Formula & Space group & System & Functional & Remark & Result & measured \\
\hline
YCu₂Si₂ & I4/mmm, No. 139 & - & vdW-DF3-opt2 & without LO-TO splitting & highest phonon wavenumber at q = 0 (without LO–TO splitting) 453 cm^-1 & - \\
Ru₂IrSi₃ & P4/mmm, No. 123 & - & r2SCAN meta-GGA & - & min. optical phonon freq. at Γ (imag. as negative) 83.85 cm^-1 & - \\
PdSe₂ (palladium diselenide) & Pbca, No. 61 & - & GGA-PBEsol & - & maximum distance from Pd to its first-shell neighbors 2.576 Å & - \\
YRhCoP2 & I-4m2 & - & GGA-PBEsol & not the ground state & formation energy -1.12 eV per atom & - \\
Ni₂AgZn & Fm3̄m, No. 225 & at 16 gigapascals & HSE06 hybrid DFT & doubtful & Fermi velocity averaged over the Fermi surface 10.46 10⁵ m/s & - \\
Ti₄PtCu & Cmmm, No. 65 & - & r2SCAN meta-GGA & - & volume 15.6 A^3/atom & - \\
L12 Ni₃Fe & Pm3̄m, No. 221 & -1% [110] uniaxial strain & r2SCAN+rVV10 & - & net magnetic moment μ 1.32 Bohr magnetons per atom & unstrained Ni3Fe (Cu3Au type, Pm-3m): saturation moment per atom = 1.2 μB (ordered, approximate) \\
B3 magnesium telluride & - & - & TPSS & - & volume 34.4 A^3/atom & MgTe (P63mc): volume = 33.00 Å³/atom (diffraction) \\
SnMgSe₂ & P6₃mc, No. 186 & - & HSE06 hybrid DFT & - & computed band-gap energy 1.47 eV & - \\
Li₂NbSbO₆ & R3̄, No. 148 & - & HSE06 hybrid DFT & - & volume 10.4 A^3/atom & - \\
Ti2Pt2SnSi & P-4m2 & - & DFT-LDA & - & mixing energy relative to TiPtSn and TiPtSi in the F4̄3m structure 20.16 meV per atom & - \\
K₂NaSb & F4̄3m, No. 216 & - & GGA-PBEsol & - & volume 32.5 A^3/atom & - \\